[Hartree-Fock] monoclinic Ag4C4N4Te3S [Pm], ε_biax = +4.5% in the (001) plane: calculated direct band gap = 8.455 eV
[DSH] triclinic C10H12P2O4 [P-1]: calculated direct band gap = 6.665 eV
[rev-vdW-DF2] beta-InSe [P63/mmc]: calculated direct band gap = 0.227 eV; vs experiment: band gap 1.34 eV (12 K, photoluminescence)
[HSE06] tetragonal Sc3Ga2N5 [I-4m2], ε_biax = -3.6% in the (001) plane: calculated direct band gap = 2.864 eV
[r2SCAN] tetragonal Pb6CdSe7 [I4/mmm]: calculated direct band gap = 0.813 eV
[mBJ] tetragonal Cd5S4Se [I4/m], -2% uniaxial deformation along [001]: calculated direct band gap = 1.794 eV
[B3LYP] orthorhombic Pb5STe4 [Imm2]: calculated direct band gap = 1.553 eV
[rVV10] monoclinic C4H4N8O2 [P21/c], +2.4% uniaxial deformation along [001], cell otherwise fixed: calculated direct band gap = 2.213 eV
[LDA] monoclinic Mo3WO12 [Cm]: calculated direct band gap = 1.646 eV
[HSE06+D3(BJ)] orthorhombic C18Br6 [Fdd2], P = 3 GPa: calculated direct band gap = 1.985 eV
[GLLB-SC] trigonal CaZrSeO6 [P312]: calculated direct band gap = 4.805 eV
[PBEsol] rhombohedral AgIn2F7 [R-3m], -2.25% uniaxial deformation along [0001] (remark: doubtful: two programs disagree under PBEsol): calculated direct band gap = 0.419 eV
[DD-RSH-CAM] orthorhombic Lu2SeO5 [Aem2]: calculated direct band gap = 6.010 eV
[HSEsol] Si3GeC2 [Cmc21], +1% uniaxial strain along [100], other dimensions held: calculated direct band gap = 2.133 eV
[GW (G₀W₀@r2SCAN)] monoclinic Ge5Se3Te2 [C2/m], P = 1.5 GPa (remark: doubtful: the gap is so narrow that the bands may be crossed or inverted): calculated direct band gap = 0.142 eV
[PBEsol+D3(BJ)] trigonal Zn3STe2 [P3m1]: calculated direct band gap = 0.265 eV
[sX-LDA] orthorhombic Br3F [Cmc21], P = 4 GPa: calculated direct band gap = 2.497 eV
[PBEsol+U] tetragonal LiAgCrO4 [I-4], at the lattice parameters of LiAgMoO4: calculated direct band gap = 1.842 eV
[PBEsol] monoclinic Pb4Cd2Se3Te3 [Cm], P = 3 GPa: calculated direct band gap = 0.658 eV
[r2SCAN0] MgGa2HfO6 [R3]: calculated direct band gap = 6.667 eV, median photon energy hν for optical transitions = 12.88 eV
[optPBE-vdW] SnWO5 [C2], +3% uniaxial strain along [010], other dimensions held: calculated direct band gap = 2.556 eV
[MS2] cubic Sb4SiSe8 [F-43m]: calculated direct band gap = 1.277 eV
[revPBE0] shcherbinaite (V2O5), [010]–[001] shear strain: +1.5%: calculated direct band gap = 4.349 eV; vs experiment: unstrained V2O5 (Pmmn): smallest direct gap 2.3 eV (powder, diffuse reflectance)
[PBE0] trigonal Mg2Al2Se5 [P-3m1], [1-100]–[0001] shear strain: +3%: calculated direct band gap = 2.869 eV
[HSE06] monoclinic Li2PbGeS3Se [Cm]: calculated direct band gap = 2.995 eV, direction-averaged hole mass mh (harmonic mean) = 0.478 m₀
[SCAN] orthorhombic KAgO2 [Pmmm], ε_biax = -1% in the (001) plane: calculated direct band gap = 1.516 eV
[HSE06] trigonal MgV2O6 [P-31m]: calculated direct band gap = 3.072 eV, direction-averaged hole mass mh (harmonic mean) = 1.315 m₀
[HSE06] rhombohedral Ga5AgSeS7 [R3m]: calculated direct band gap = 1.225 eV
[WC] SiO2 [P6322]: calculated direct band gap = 5.779 eV; vs experiment: SiO2 (P42/mnm): optical gap 8.75 eV (single crystal, 290 K, optical absorption threshold)
[optB88-vdW] monoclinic MoPt2Se5Te [Cm] (remark: doubtful: the gap is so narrow that the bands may be crossed or inverted): calculated direct band gap = 0.131 eV
[LDA] HfSnPtSe6 [R3], at 1 GPa: calculated direct band gap = 0.921 eV
[GW (G₀W₀@LDA)] SnI2 [Pnma]: calculated direct band gap = 2.839 eV; vs experiment: SnI2 (layered 2H-PbI2 type (1T) monolayer, P-3m1): band gap 2.94 eV (monolayer, film, scanning tunnelling spectroscopy)